Simulation summary

We ran PET-OMAD-S (machine-learned potential) on HfMoSi (space group Ima2) and found that its formation energy from the elements is -0.6 eV/atom.
When Sn3SiC4 (space group P-43m) (+1.6% biaxial strain in the (001) plane, other dimensions held) is calculated with LDA, the static k value is 13.
We ran MACE-MPA-0 (machine-learned potential) on EuZrO2S (space group P4/mmm) and found that its B0 is 83 GPa.
We ran PBEsol on a two-dimensional crystal of ReSSe (remark: doubtful) and found that its electron work function is 4.3 eV.
When PtPdGeSi (space group Pm) is calculated with PBEsol, the density is 10.85 g/cm3, the average nearest-neighbor distance ⟨dNN⟩ is 2.445 Å, the a is 5.636 Å, the cell parameter along the b axis is 3.586 Å, the c-axis lattice parameter is 6.093 Å and the β (conventional cell) is 90.13 degrees.
When MgHfH3 (space group Cmcm) is calculated with LDA, the DOS within ~0.2 eV of EF is 0.245 states/eV per atom.
We ran rev-vdW-DF2 on Al2CTe (space group R3m) (+3% shear strain between [1-100] and [0001]) and found that its strain energy Es is 1.214 meV atom⁻¹ and its shear stress component is 0.641 GPa.
When ScAl3C3 (space group P63/mmc) (-1% uniaxial strain along [0001]) is calculated with PBEsol, the a is 3.350 Å, the c-axis lattice parameter is 16.48 Å, the density is 3.359 g/cm3, the average nearest-neighbor distance ⟨dNN⟩ is 2.054 Å, the shortest C–neighbor distance in the first coordination shell is 1.934 Å and the longest C bond length in the first coordination shell is 2.057 Å. Experiment gives unstrained ScAl3C3 (P63/mmc) a = 3.355, c = 16.776 Å (diffraction).
We ran PET-OMat-S (machine-learned potential) on HfCrTaN3 (space group P3m1) and found that its formation energy from the elements is -1.1 eV/atom.
When SrCaTi2O6 (space group Cmcm) (+2% biaxial strain in the (001) plane) is calculated with PBE, the longest O bond length in the first coordination shell is 2.021 Å and the relative change in the (001) interplanar spacing is -1.340 %.
When Tl2SnGeCl6 (space group Pm) is calculated with AM05 (remark: doubtful), the hole effective mass (harmonic mean over directions) is 0.913 m_e.
When diamond (carbon) (+0.5% biaxial strain in the (111) plane) is calculated with GW (G0W0 from PBE), the calculated energy band gap is 5.5 eV. Measurements on unstrained C (diamond, Fd-3m) find a band gap of 5.47 eV (300 K).
We ran PBEsol on LiZnP (space group F-43m) (-1% biaxial strain in the (001) plane) and found that its lowest zone-center optical phonon frequency (negative if imaginary) is 238.4 1/cm, its average electronic part of the relative permittivity is 9.929 and its n∞ (orientational average) is 3.151.
When hafnium silicon telluride (space group P4/nmm) is calculated with rev-vdW-DF2, the cell volume per atom is 22 Å³ per atom. Experimentally, it has a volume of 21.84 Å³/atom (diffraction).
We ran PBEsol on Au5Pd3Sn8 (space group P-3m1) and found that its DOS within ~0.4 eV of EF is 0.376 states/eV per atom.
We ran WC on Ta2NbC3 (space group P-6m2) (-3% uniaxial strain along [0001]) and found that its DOS within ~0.4 eV of EF is 0.405 states/eV per atom.